At the DFT-HSE06 level, Zn2SiSe4 (I-42m, No. 121) shows a theoretical lowest direct bandgap of 3.26 eV and a theoretical Eg (with SOC) of 3.11 eV.
According to DFT-r2SCAN, Ti4NiAg (P4/mmm, No. 123) (no spin) has a formation energy of -0.16 eV/atom.
At the r2SCAN+rVV10 level, the (011) Sr3Ge2O7 surface (P-1, No. 2) shows a surface energy σ of 0.60 J m⁻².
At the DFT-r2SCAN level, K3YF6 (P21/c) shows a self-trapping energy for holes of 2.18 eV, a self-trapped hole (STH) level above Ev of 5.28 eV and a hole polaron migration barrier of 0.244 eV.
At the r2SCAN+rVV10 level, TaFe2B2 (Cmmm, No. 65) shows a net spin moment of 0.00 μB/atom.
According to the study of doping limits (r2SCAN, against HSE06's band edges), Ti2GeO6 (Ibam) has an n-type doping limit (E_CBM − EF) of 0.95 eV.
According to DFT-r2SCAN, Ta3AlC (Cmcm, No. 63) has a volume per atom of 14.8 Å³ per atom.
According to the study of adsorption in BEEF-vdW (on RPBE's structures), the (111) cubic Pt3Al surface has a BEEF-vdW ensemble spread in ΔE_ads(CO) of 0.21 eV.
At the r2SCAN+U level, Cu32Hg15BeO64 (I-4) shows a volume per atom of 10.9 Å³ per atom.
According to DFT-r2SCAN, Ta2TeS3 (Imm2) has a volume per atom of 23.0 Å³ per atom.
According to DFT-r2SCAN, Hf3Fe2Si3 (Cmcm, No. 63) has a shear modulus of 100 GPa and a Young's modulus of 248 GPa.
Measurements on YBi2O4Cl (P4/mmm) find a band gap of 2.5 eV (powder, diffuse reflectance). At the DFT-HSE06 level, YBi2O4Cl (P4/mmm) shows a theoretical bandgap of 2.40 eV.
According to r2SCAN+rVV10, Y5SiTe4 (C2/m, No. 12) has a shear modulus of 38 GPa and a Young's modulus of 95 GPa.
According to DFT-r2SCAN, the (170) LaPdCd2 surface (Cmcm, No. 63) has a surface energy σ of 1.06 J m⁻².
According to DFT-r2SCAN, the (111) Zr4PdGa surface (P4/mcc, No. 124) has a surface energy σ of 1.84 J m⁻².
According to DFT-r2SCAN, Ti5Si4 (Pnma, No. 62) has a volume per atom of 15.1 Å³ per atom.
At the r2SCAN+rVV10 level, Cu2ZnSnTe2Se2 (C2) shows an elongation of the Wulff shape of 1.037, a particle flatness (Wulff model) of 1.11, an average surface energy γ_avg of the Wulff particle of 0.52 J m⁻², a formation energy of a 5 nm nanoparticle of -0.239 eV/atom and a sphericity of the Wulff shape of 0.94.
At the DFT-r2SCAN level, Ba2Ga2O5 (Pbca, No. 61) shows a volume per atom of 15.9 Å³ per atom.
According to DFT-r2SCAN, the (10-14) LaGdO2 surface (R-3m, No. 166) has a surface energy σ of 0.94 J m⁻².
At the DFT-HSE06 level, tricalcium uranate (R-3, No. 148) shows a theoretical lowest direct bandgap of 4.24 eV, a theoretical Eg (with SOC) of 3.87 eV, a ρ_calc of 4.96 g/cc and a formation energy with respect to competing phases of -48 meV atom⁻¹.
At the DFT-HSE06 level, KEuAsSe3 (P21/c) shows a theoretical bandgap of 1.70 eV.
According to DFT-r2SCAN, Ca2Nd2NiMnO8 (P2_1, No. 4) has a shear modulus of 63 GPa and a Young's modulus of 166 GPa.
According to DFT-r2SCAN, Nb2VC2 (C2/m, No. 12) has a net spin moment of 0.00 μB/atom.
According to r2SCAN+rVV10, the (102) ZnGa2GeN4 surface (I-42m, No. 121) has a surface energy σ of 2.26 J m⁻².
According to DFT-r2SCAN, Zr3Ni5 (Cmcm) has a net spin moment of 0.00 μB/atom.
According to DFT-r2SCAN, the (0001) YbAgAl2 surface (R-3m, No. 166) has a r2SCAN E_ads(CH4, molecular) of -0.15 eV.
At the r2SCAN+U with independent particles and HSE06's gap, at long wavelengths level, Ba5Y8Mn4O21 (I4/m, No. 87) (gap: HSE06, wavelength: 589, thickness: 500) shows a zero-frequency IPA refractive index n(0) of 2.00 and a static birefringence Δn (IPA) of 0.025.
According to r2SCAN+U, Er8Mn3Mo5O28 (C2, No. 5) has a formation energy of -3.00 eV/atom.
According to r2SCAN+rVV10, CrTi3S8 (R-3m) has a barrier height for layer gliding of 3.17 meV/Å² and an interlayer slip barrier (harder-to-shear interface if there are two) of 3.17 meV/Å².
According to DFT-r2SCAN, In2SnTe (I-42d, No. 122) has a volume per atom of 36.5 Å³ per atom.
At the DFT-HSE06 level, YV3O9 (C2/c, No. 15) shows a theoretical lowest direct bandgap of 4.42 eV, a ρ_calc of 2.66 g/cc and a formation energy with respect to competing phases of -12 meV atom⁻¹.
At the r2SCAN+rVV10 level, Rb3NaW2O8 (P-3m1, No. 164) shows a bulk elastic modulus of 33 GPa.